{"formula": "VN2F4", "sg": "P-1", "xc": "rVV10", "remark": "doubtful", "mean atomic volume [A^3/atom]": 15}
{"formula": "Co2B", "sg": "I4/mcm", "xc": "SevenNet-0 (machine-learned potential)", "mean atomic volume [A^3/atom]": 9, "experiment": "volume = 8.85 Å³/atom (diffraction)"}
{"formula": "orthorhombic GeSi₃", "sg": "Cmcm, orthorhombic", "xc": "PBEsol", "mean atomic volume [A^3/atom]": 21}
{"formula": "tetragonal Cd₄SSe₂Te", "sg": "P4̄m2, tetragonal", "xc": "PBEsol+D3", "mean atomic volume [A^3/atom]": 28}
{"formula": "tetragonal Ni₆Zn₂N", "sg": "P4/mmm, tetragonal", "xc": "HSE06", "mean atomic volume [A^3/atom]": 11}
{"formula": "cubic LiHfRhSi", "sg": "F4̄3m, cubic", "xc": "PBEsol", "mean atomic volume [A^3/atom]": 14}
{"formula": "Ag2TeI4", "sg": "I4/m", "xc": "r2SCAN+D3(BJ)-ATM", "mean atomic volume [A^3/atom]": 36}
{"formula": "monoclinic Zn₄Se₂STe", "sg": "Cm, monoclinic", "xc": "r2SCAN", "mean atomic volume [A^3/atom]": 23}
{"formula": "tetragonal V₅S₄", "sg": "I4/m, tetragonal", "xc": "r2SCAN", "mean atomic volume [A^3/atom]": 14, "experiment": "volume = 14.47 Å³/atom (diffraction)"}
{"formula": "rutile SnO₂", "case": "-1% biaxial strain in the (100) plane", "xc": "TM", "mean atomic volume [A^3/atom]": 12, "experiment": "unstrained SnO2 (P42/mnm): volume = 11.92 Å³/atom (diffraction)"}
{"formula": "monoclinic Cd₂SbAsS₄Br₂", "sg": "Cm, monoclinic", "xc": "LDA", "mean atomic volume [A^3/atom]": 23}
{"formula": "orthorhombic BaSrAg₂Ga₆", "sg": "Amm2, orthorhombic", "xc": "PBEsol", "mean atomic volume [A^3/atom]": 22}